ZrTiN₂ in Pmmn, no. 59 was studied in PBE, where its enthalpy of formation equals -1.62 eV atom⁻¹. Within PBE, HfTi₂CN₂ in I4mm, no. 107 is found to have a density of electronic states g(E) within roughly 0.2 eV on either side of the Fermi level of 0.332 states/eV per atom, a direction-averaged Drude plasma frequency of 5.612 eV, a basal-plane Drude plasma energy ħω_p of 6.405 eV, a ħω_p,c of 3.526 eV, a bulk resistivity × MFP, directional mean of 9.992 10⁻¹⁶ Ω m² and a basal-plane resistivity scaling figure of merit (ρ_0λ) of 7.963 10⁻¹⁶ Ω m². Al₅NP₂As₂ in R3m, no. 160 was studied in GFN1-xTB (tight binding), where its average volume per atom equals 19.7 Å³/atom. Within PBE, Ba2FeWO6 in Fm-3m (-1% biaxial strain in the (001) plane) is found to have a net magnetic moment μ of 0.40 μB/atom. Within r²SCAN+D3(BJ), AuAlBr₄ in Cmmm, no. 65 is found to have a computed energy gap of 0.56 eV. Within HSE06@PBE, a freestanding sheet of Hf₂Pt₂Se₃S₅ (+3% biaxial strain in its plane) is found to have a computed lowest direct band-gap energy E_dir of 2.200 eV. Within GW (G₀W₀@PBE), cubic diamond (C) (+3% biaxial strain in the (110) plane) is found to have a computed energy gap of 5.16 eV. As measured, unstrained C (diamond, Fd-3m) has a band gap of 5.4 eV (0 K). Within GW (G₀W₀@PBE), ZrTiO₄ in P4̄m2, no. 115 (at 8 GPa) is found to have a computed energy gap of 3.94 eV. In the lab, ZrTiO4 (alloy, Pbcn) at ambient pressure shows a band gap of 3.65 eV (diffuse reflectance at room temperature). Mo₄S₅Se₃ in Pm, no. 6 was studied in LDA (VWN), where its computed energy gap equals 0.66 eV. Within r2SCAN, ReMoO6 in P4212 (remark: doubtful) is found to have a density of electronic states g(E) within roughly 0.4 eV on either side of the Fermi level of 0.181 states/eV per atom. Within PET-OMat-S (machine-learned potential), ScAlSb₂ in P3m1, no. 156 is found to have an isotropic shear modulus μ (Hill approximation) of 9.20 GPa, a Hill-averaged Young's modulus of 25.74 GPa, an elastic stiffness c11 of 55.14 GPa, an elastic stiffness c12 of 30.24 GPa, an elastic stiffness c13 of 35.35 GPa and an elastic stiffness c33 of 76.63 GPa. Within PBEsol, Pt₄GeSi₃ in Pm, no. 6 (+2.4% uniaxial strain along [100]) is found to have a largest Ge–ligand distance in the first coordination shell of 2.928 angstrom and a mean lateral strain ε_lat of -0.809 %. Within PBEsol, MnS in Fm3̄m, no. 225 (remark: not the ground state) is found to have an elastic stiffness c12 of 15.39 GPa, an elastic stiffness c44 of 34.99 GPa, a maximum site-projected spin moment of 3.876 μB, a Hill-averaged Poisson ratio of 0.201, a longitudinal acoustic velocity (polycrystalline average) of 5.113 km s⁻¹ and a transverse elastic wave velocity in the polycrystal of 3.129 km s⁻¹. Experimentally, it has a C12 of 74 GPa (NaCl structure), a C44 of 52 GPa (NaCl structure) and an ordered moment of 5 μB (α, for Mn, low temperature, neutron diffraction). MgAg₂ in Immm, no. 71 was studied in EAM (force field) (remark: doubtful: it relaxed to a cell whose proportions differ from the given one's by over 8%), where its average volume per atom equals 18.6 Å³/atom. Within PBE, cubic CaZrO₃ (on the lattice of SrZrO3) is found to have an average distance from each atom to its closest neighbor of 2.255 angstrom and a Ca-site bond length averaged over the 12 nearest neighbours of 2.945 angstrom. SnGeF₈ in C2/m, no. 12 (-1% uniaxial strain along [010]) was studied in PBE+D3(BJ), where its cell length a equals 9.240 angstrom, its b equals 3.968 angstrom, its lattice constant c equals 7.949 angstrom, its density equals 4.318 g cm⁻³, its average distance from each atom to its closest neighbor equals 1.855 angstrom and its shortest Sn–neighbor distance in the first coordination shell equals 1.894 angstrom.